First-principles data

Cd1 Mg1 O4 Zn2 (#6) by DFT (PBEsol) => cell parameter a 5.356 angstrom, unit-cell parameter b 3.315 angstrom, lattice constant c 5.798 angstrom, conventional-cell β 90.64 degrees
Bi1 Sb1 Se1 Te2 (#160), neutral Sb-on-Se antisite, 35-atom simulation cell by PBE+D3(BJ) => mean outward relaxation of the nearest neighbours around the defect -0.011 angstrom, maximum host-atom displacement 0.078 angstrom
ilmenite-type magnesium metagermanate (10-11) surface (#148), film thickness 8.2 Å by PBE0@PBE => calculated bandgap energy 4.78 eV [observed: bulk MgGeO3 (Pbca): optical gap = 5.68 eV (polycrystal, 295 K, diffuse reflectance)]
HgZnSe2 (P3m1), (11-20) surface, 4.1 Å film by DFT (PBEsol) => ionization potential (IP) 5.81 eV
CoNiAl2 (P4/mmm), (110) surface, 10.2 Å film by r2SCAN meta-GGA (remark: doubtful: it includes the strain energy of another functional's geometry) => E_surf 2.06 J m-2
C2 Ge2 Si7 Sn1 (#8) by LAK (remark: doubtful: it includes the strain energy of another functional's geometry) => formation energy from the elements 0.36 eV per atom
Hf1 N3 Ti1 Zr1 (#156), C atom occupying a N lattice site (next to 3 Ti and 3 Zr), on 1 of 12 sublattice sites by DFT (PBEsol) => DOS near E_F (about ±0.4 eV) 0.326 states/eV per atom
As2 Ga1 In1 (#156), neutral Ga-on-In antisite, 36-atom simulation cell by r2SCAN meta-GGA => mean outward relaxation of the nearest neighbours around the defect -0.135 angstrom, maximum host-atom displacement 0.143 angstrom
CsCl-type potassium iodide, Te atom occupying an I lattice site, on 1 of 16 sublattice sites by revPBE+D3(BJ) => ΔE_sub 3.11 eV
NiAs-type CrTe (P63/mmc), (10-10) surface, 3.6 Å film by DFT (PBEsol) => DOS near E_F (about ±0.2 eV) 0.362 states/eV per atom, spin polarization near E_F 99.77 %, largest on-site spin moment 4.379 μB
Ba1 Ca1 F4 (11-20) surface (#166), film thickness 6.2 Å by PW91 (remark: doubtful: it includes the strain energy of another functional's geometry) => E_surf 0.38 J m-2
As1 In3 P2 (11-20) surface (#156), film thickness 8.5 Å by r²SCAN+D3(BJ) => calculated bandgap energy 1.46 eV
hexagonal molybdenum phosphide (11-20) surface, film thickness 8.0 Å by DFT-LDA (remark: doubtful: it includes the strain energy of another functional's geometry) => E_surf 2.85 J m-2
B2 potassium chloride (110) surface (#221), film thickness 10.8 Å by DFT (PBE) => E_vac − E_CBM 1.36 eV [observed: KCl (Fm-3m): electron affinity = 0.4 eV]
Al2 Ga2 P1 Sb3 (#38) by DFT (PBEsol) => mean atomic volume 26.6 Å³ per atom
Ge2 Sb1 V1 (11-20) surface (#160), film thickness 3.6 Å by DFT (PBEsol) => mean nearest-neighbor separation 2.521 angstrom, separation of the film's two opposite outermost atomic planes 2.917 angstrom, minimum nearest-neighbour distance 2.470 angstrom
Hf3 S4 Se4 Zr1 (#156), ultrathin sheet, layer number N = 1 by PBE+D3(BJ) => CBM effective mass 0.36 m0
Cl1 Ge1 P1 Sn1 (#31) by PBE+D2 => CBM effective mass 0.46 m0
Ag1 As1 S2 (#148) by DFT (PBEsol) => cell parameter a 13.74 angstrom, lattice constant c 9.019 angstrom [observed: a = 13.967, c = 9.135 Å (trechmannite, synthetic, hexagonal axes)]
BiSb (R3m), (11-20) surface, 8.9 Å film by SevenNet-l3i5 (machine-learned potential) => E_surf 0.26 J m-2
B2 C4 Sc1 Zr3 (#38) by r2SCAN meta-GGA => ρ 5.377 g/cc, mean nearest-neighbor separation 1.805 angstrom, cell parameter a 4.723 angstrom, unit-cell parameter b 4.727 angstrom, lattice constant c 10.74 angstrom, average distance from Sc to its 5 nearest neighbors 2.344 angstrom
zinc-blende GaN (F-43m), Si substituting for Ga, 1 in 16 by MACE-MPA-0 (machine-learned potential) => ΔE_sub -1.10 eV
In7Bi (P-6m2), Pb substituting for In (site 3 of 3), 14.3% Pb by DFT (PBEsol) (remark: doubtful: the k-mesh, or the interpolation on it, may be too coarse) => DOS near E_F (about ±0.4 eV) 0.501 states/eV per atom
Co1 Ni1 Si4 (#123) by DFT-LDA (remark: doubtful: it includes the strain energy of another functional's geometry) => formation energy from the elements -0.47 eV per atom
yttrium niobate (001) surface (#4), film thickness 15.8 Å by DFT (PBEsol) => mean nearest-neighbor separation 2.010 angstrom, separation of the film's two opposite outermost atomic planes 14.84 angstrom, minimum nearest-neighbour distance 1.916 angstrom
rock-salt TaC (Fm-3m), (110) surface, 12.6 Å film by DFT-LDA => work function 4.09 eV [observed: TaC (Fm-3m): work function = 3.7 eV (vacuum work function)]
C5 Si3 Ti2 (#8), B atom occupying a C lattice site (site 1 of 5), on 1 of 15 sublattice sites by DFT (PBE) => total magnetic moment per cell 1 μB, largest on-site spin moment 0.339 μB
Ag2 Cd1 Li1 (#123) by DFT (PBEsol) => lowest zone-centre optic mode frequency (negative when imaginary) 90.35 cm-1
In1 N2 Sc1 (#156), neutral In vacancy (site 2 of 3), supercell size: 36 atoms, reference: pure elements by r2SCAN meta-GGA => ΔE_f 5.52 eV
Ge1 Hf1 O8 Ti2 (#119) by DFT (PBEsol) => formation energy from the elements -2.57 eV per atom
Fe2PtPdB2 (Fmm2) by DFT (PBE) => calculated bandgap energy 0.00 eV
Ge1 Hf3 O8 (#115) by MACE-MPA-0 (machine-learned potential) => mean atomic volume 28.1 Å³ per atom